## Sn2GeSi5 in No. 6, biaxially strained by +1.5% in the (100) plane
DFT (LDA) results
average volume per atom: 23.7 Å³/atom

## body-centered cubic Sn
DFT-r2SCAN results
average volume per atom: 27.0 Å³/atom
measured: Sn (I41/amd): volume 27.06 Å³/atom (298 K, diffraction)